Calculated properties

formula; space group; system; theory; remark; result; observed
Ga2AlAs3; Cmc21; -; DFT (PBEsol); doubtful; "ε_∞ (isotropic average) 11.65; κ_l,avg (300 K) 26.31 W/(m K); average κ_L at 300 K (isotopically pure) 26.61 W/(m K); long-wavelength refractive index n_∞ averaged over polarisation directions 3.414"; -
PtBr2; P21/c; -; DFT (PBEsol); -; "ε_∞ (isotropic average) 7.666; long-wavelength refractive index n_∞ averaged over polarisation directions 2.769"; -
Ca2LaNbO6; R3; -1% biaxial strain in the (0001) plane; GAM; -; "ε_∞ (isotropic average) 4.442; long-wavelength refractive index n_∞ averaged over polarisation directions 2.108; optical birefringence (extraordinary minus ordinary) -0.044"; -
Na2ScSbTe4; P2/m; -; r2SCAN+D3(BJ)-ATM; -; "ε_∞ (isotropic average) 10.60; long-wavelength refractive index n_∞ averaged over polarisation directions 3.255"; -
CaAs2O6; P-31m; -; DFT-LDA; -; "ε_∞ (isotropic average) 3.563; long-wavelength refractive index n_∞ averaged over polarisation directions 1.888; optical birefringence (extraordinary minus ordinary) -0.178"; refractive index 1.629 (at 589 nm, least principal value)
AgZn2AlS4; I-42m; -; r2SCAN meta-GGA; -; "ε_∞ (isotropic average) 5.407; long-wavelength refractive index n_∞ averaged over polarisation directions 2.325; optical birefringence (extraordinary minus ordinary) -0.031"; -
Sr3Ti2ZrO9; P-3m1; -2.4% biaxial strain in the (0001) plane; r2SCAN+D3(BJ)-ATM; -; "ε_∞ (isotropic average) 5.042; long-wavelength refractive index n_∞ averaged over polarisation directions 2.245; optical birefringence (extraordinary minus ordinary) 0.030"; -
BaBeGeO4; Cm; constrained to the BaBeSiO4 lattice; r2SCAN meta-GGA; -; "ε_∞ (isotropic average) 3.047; long-wavelength refractive index n_∞ averaged over polarisation directions 1.746"; -
MgCdF4; I41md; -; r2SCAN meta-GGA; -; "ε_∞ (isotropic average) 2.203; long-wavelength refractive index n_∞ averaged over polarisation directions 1.484; optical birefringence (extraordinary minus ordinary) 0.027"; -
InAlP2; R3m; +2% isotropic strain within the (11-20) plane; r2SCAN+D4; -; "ε_∞ (isotropic average) 8.467; long-wavelength refractive index n_∞ averaged over polarisation directions 2.910"; InAlP2 (alloy, F-43m): refractive index 2.9251 (film, at 1735.21 nm, spectroscopic ellipsometry at 1.735 µm)
Rb2CaBrClI2; Immm; -; DFT (PBEsol); -; "ε_∞ (isotropic average) 3.062; long-wavelength refractive index n_∞ averaged over polarisation directions 1.750"; -
Ag5BrI4; I4/mmm; +2% isotropic strain within the (110) plane; DFT (PBEsol); -; "ε_∞ (isotropic average) 7.744; long-wavelength refractive index n_∞ averaged over polarisation directions 2.783"; -
Cs3KH4; Cmmm; -; DFT (PBEsol); -; "ε_∞ (isotropic average) 3.220; long-wavelength refractive index n_∞ averaged over polarisation directions 1.794"; -
Na2HOBr; P21/m; -; r2SCAN meta-GGA; -; "ε_∞ (isotropic average) 2.557; long-wavelength refractive index n_∞ averaged over polarisation directions 1.599"; -
SnPb5SiO8; Imm2; -; DFT (PBEsol); -; "ε_∞ (isotropic average) 5.405; long-wavelength refractive index n_∞ averaged over polarisation directions 2.325"; -
ZrTi2Ni3Si3; P3m1; +3% isotropic strain within the (0001) plane; r2SCAN meta-GGA; doubtful; "ε_∞ (isotropic average) 19.71; long-wavelength refractive index n_∞ averaged over polarisation directions 4.440"; -
In2Ti2O7; C2/m; -; DFT-LDA; -; "ε_∞ (isotropic average) 4.594; long-wavelength refractive index n_∞ averaged over polarisation directions 2.143"; -
AgGaBr2I2; P1; -; r2SCAN meta-GGA; -; "ε_∞ (isotropic average) 3.591; long-wavelength refractive index n_∞ averaged over polarisation directions 1.895"; -
KHCl2; C2/c; -; r2SCAN+D3(BJ)-ATM; -; "ε_∞ (isotropic average) 2.274; long-wavelength refractive index n_∞ averaged over polarisation directions 1.508"; -
CsPbSbBr6; P312; -; r2SCAN meta-GGA; -; "ε_∞ (isotropic average) 3.391; long-wavelength refractive index n_∞ averaged over polarisation directions 1.841; optical birefringence (extraordinary minus ordinary) -0.222"; -
elpasolite cesium sodium indium chloride; -; -; r2SCAN+D3(BJ); -; "ε_∞ (isotropic average) 2.793; long-wavelength refractive index n_∞ averaged over polarisation directions 1.671; optical birefringence (extraordinary minus ordinary) 0.000"; -
La4Se3SCl4; Pm; +2.4% biaxial strain in the (001) plane; DFT (PBEsol); doubtful; "ε_∞ (isotropic average) 7.004; long-wavelength refractive index n_∞ averaged over polarisation directions 2.647"; -
Na2LiInCl6; R3; -; DFT (PBEsol); -; "ε_∞ (isotropic average) 2.715; long-wavelength refractive index n_∞ averaged over polarisation directions 1.648; optical birefringence (extraordinary minus ordinary) -0.086"; -
CdZn2Te3; Cc; -1.5% isotropic strain within the (001) plane; DFT (PBEsol); doubtful; "ε_∞ (isotropic average) 9.046; long-wavelength refractive index n_∞ averaged over polarisation directions 3.008"; -
FrCs3I4; Cmmm; on the lattice of FrCs3Br4; N12; -; "ε_∞ (isotropic average) 3.044; long-wavelength refractive index n_∞ averaged over polarisation directions 1.745"; -
InB4PSb3As; P1; -; DFT (PBEsol); doubtful; "ε_∞ (isotropic average) 14.93; long-wavelength refractive index n_∞ averaged over polarisation directions 3.864"; -
CaInAlCl6; P312; -; r2SCAN meta-GGA; -; "ε_∞ (isotropic average) 2.988; long-wavelength refractive index n_∞ averaged over polarisation directions 1.729; optical birefringence (extraordinary minus ordinary) 0.003"; -
Zn3S2Te; Imm2; -; DFT (PBEsol); doubtful; "ε_∞ (isotropic average) 7.210; long-wavelength refractive index n_∞ averaged over polarisation directions 2.685"; -
LiZrNO; Pmmn; on the lattice of LiTiNO; DFT (PBEsol); doubtful; "ε_∞ (isotropic average) 7.318; long-wavelength refractive index n_∞ averaged over polarisation directions 2.705"; -
Rb2LiAlH6; P-3m1; -; DFT-LDA; -; "ε_∞ (isotropic average) 3.318; long-wavelength refractive index n_∞ averaged over polarisation directions 1.822; optical birefringence (extraordinary minus ordinary) 0.050"; -
CuAg2C3N3S3; Cm; +1.2% isotropic strain within the (001) plane; r2SCAN+D3(BJ)-ATM; -; "ε_∞ (isotropic average) 3.685; long-wavelength refractive index n_∞ averaged over polarisation directions 1.920"; -
Mg2Zn2S3Te; Amm2; -; DFT (PBEsol); doubtful; "ε_∞ (isotropic average) 5.728; long-wavelength refractive index n_∞ averaged over polarisation directions 2.393"; -